Computed values

Q: What does r²SCAN+SOC give for the (101) surface of Ti4TaAl5 (space group P4/mmm) (8.3 Å film)?
A: The mean density of states in a window of roughly ±0.2 eV centred on E_F is 0.929 states/eV per atom.

Q: What does DFT-LDA give for a (001)-oriented PdSrSi surface (space group P2_13, no. 198) (9.7 Å thin film)?
A: The mean density of states in a window of roughly ±0.2 eV centred on E_F is 0.604 states/eV per atom.

Task: estimate the optPBE-vdW result for ordered Hf0.5Ti0.5Se2 (space group C2/m, no. 12).
Answer: mean density of states in a window of roughly ±0.2 eV centred on E_F 0.179 states/eV per atom

Task: estimate the GGA-PBEsol result for RbMnP (space group P4/nmm).
Answer: mean density of states in a window of roughly ±0.2 eV centred on E_F 0.801 states/eV per atom, spin polarization ratio near the Fermi energy -50.45 % and largest local spin magnetic moment μ_spin 1.666 μB
In the lab, it shows an ordered moment of 3.87 μB (powder, for Mn, 12.5 K, neutron diffraction).

Task: estimate the optB88-vdW result for a (100)-oriented MnSr2O3F surface (space group P4/nmm, no. 129) (5.7 Å thin film) (remark: not the ground state).
Answer: mean density of states in a window of roughly ±0.2 eV centred on E_F 0.122 states/eV per atom, spin polarization ratio near the Fermi energy 100 % and largest local spin magnetic moment μ_spin 3.514 μB

Task: estimate the DFT-LDA result for a (101)-oriented Ga3Zr5 surface (space group I4/mcm, no. 140) (11.9 Å thin film).
Answer: mean density of states in a window of roughly ±0.2 eV centred on E_F 1.218 states/eV per atom

Q: What does r²SCAN+SOC give for the (10-10) surface of LaScNi2Sn2 (space group P-3m1) (7.6 Å film)?
A: The mean density of states in a window of roughly ±0.2 eV centred on E_F is 0.863 states/eV per atom.

Q: What does BEEF-vdW give for a (100)-oriented Pd3Pt4Ir surface (space group I4/mmm, no. 139) (9.7 Å thin film) (remark: doubtful)?
A: The mean density of states in a window of roughly ±0.2 eV centred on E_F is 1.726 states/eV per atom.